Computed values

Calculations on AlHg2CuTe4 (space group Pmn2_1) with GW (G0W0@HSE06) yield a calculated smallest direct gap of 0.905 eV and a median energy of the optical transitions of 4.087 eV. Calculations on MnGeSe4 (space group C2/m) ((001)-layered antiferromagnetic order) with r2SCAN+rVV10 yield a density of states within about 0.4 eV of the Fermi level of 0.238 states/eV per atom, a largest spin moment on one atom of 3.282 μB and an energy relative to the ferromagnetic start of 23.77 meV per Mn atom. With r2SCAN meta-GGA, we obtain for CuW6Ta (space group P4/mmm) a density of 17.75 g/cm³, a mean distance to the nearest neighbour of 2.733 Å, a lattice constant a of 4.496 Å, a lattice constant c of 6.238 Å and a mean distance from the Cu site to its 8 nearest neighbours of 2.730 Å. Calculations on VZr2S4Te2 (space group Cm) (+3% shear, axes [010] and [001]) with HSE06+D3(BJ) yield a calculated band gap of 0.00 eV. With OFR2, we obtain for InB3N2As2 (space group Cm) (at 3 gigapascals) a volume of 12.7 Å³/atom. With WC, we obtain for Al3NiCo4 (space group P4mm) (+3.38% shear, axes [001] and [100]) a density of states within about 0.2 eV of the Fermi level of 0.589 states/eV per atom, a spin polarisation near the Fermi level of -25.05 % and a largest spin moment on one atom of 1.753 μB. Calculations on ordered Sc0.5Ga0.25Al0.25N (space group P4mm) with GGA-PBEsol yield a calculated smallest direct gap of 0.211 eV. With r2SCAN meta-GGA, we obtain for germania (GeO2) (space group P2_1/c) a volume of 14.1 Å³/atom. In the lab, GeO2 (P42/mnm) shows a volume of 9.20 Å³/atom (diffraction).